First-principles data

In experiments on CsB3O5 (P212121), the volume is 13.35 Å³/atom (diffraction). CsB₃O₅ (P2₁2₁2₁, orthorhombic) was studied in BEEF-vdW, where its cell volume per atom equals 14.5 Å^3/atom.
ErSi2 (P6/mmm) was studied in BEEF-vdW, where its cell volume per atom equals 18.5 Å^3/atom.
Within r2SCAN meta-GGA, LiSrAlF6 (P-31c) is found to have a cell volume per atom of 12.7 Å^3/atom.
Experiment gives Pd3P2S8 (P-3m1) a volume of 22.54 Å³/atom (diffraction). Pd₃P₂S₈ (P-3m1, trigonal) was studied in AM05, where its cell volume per atom equals 25.5 Å^3/atom.
In the lab, GeO2 (P3121) shows a volume of 13.54 Å³/atom (298 K, diffraction). Within DFT-LDA, α-quartz GeO₂ is found to have a cell volume per atom of 12.9 Å^3/atom.
In the lab, MgIn2S4 (Fd-3m) shows a volume of 21.80 Å³/atom (diffraction). Within r2SCAN meta-GGA, inverse spinel MgIn₂S₄ (Imma, orthorhombic) is found to have a cell volume per atom of 22.2 Å^3/atom.
As measured, CdCr2O4 (Fd-3m) has a volume of 11.34 Å³/atom (diffraction). spinel CdCr2O4 (Fd-3m) was studied in PBE+U, where its cell volume per atom equals 11.8 Å^3/atom.
In the lab, Tl2BiP2S7 (C2/c) shows a volume of 25.30 Å³/atom (175 K, diffraction). Within OFR2, Tl₂BiP₂S₇ (C2/c, monoclinic) is found to have a cell volume per atom of 25.6 Å^3/atom.